GW (G₀W₀@PBEsol) run on Na3ClI2 (Imm2) finished: calculated energy band gap = 5.99 eV
HSE06 hybrid DFT run on tetragonal PbPd6Bi (No. 123) finished: V/N = 16.9 Å3/atom
HSE06 hybrid DFT run on Sn3Ge4Si3 (Imm2), +0.75% biaxial strain in the (001) plane finished: V/N = 25.6 Å3/atom
GGA-PBEsol run on trigonal Cu2GaAlO4 (No. 164) finished: calculated energy band gap = 1.36 eV [lab value: CuAl0.5Ga0.5O2 (alloy, R-3m): band gap 2.84 eV (optical absorption)]
SevenNet-l3i5 (machine-learned potential) run on tetragonal Cu5PdNi2 (No. 139) finished: formation energy per atom = -0.06 eV per atom
PET-MAD-S 1.6 (machine-learned potential) run on rhombohedral Zn2SSe (No. 160) finished: V/N = 21.1 Å3/atom
HSE06 hybrid DFT run on trigonal Ba3Mg2Cu2As4 (No. 164), +2% uniaxial strain along [11-20], other dimensions held finished: calculated direct band gap = 1.214 eV, strain energy per atom = 2.954 meV atom⁻¹, uniaxial stress (tension positive) = 1.889 GPa
HSE06 hybrid DFT run on MoMnIrGe (F-43m) (remark: doubtful) finished: calculated energy band gap = 0.00 eV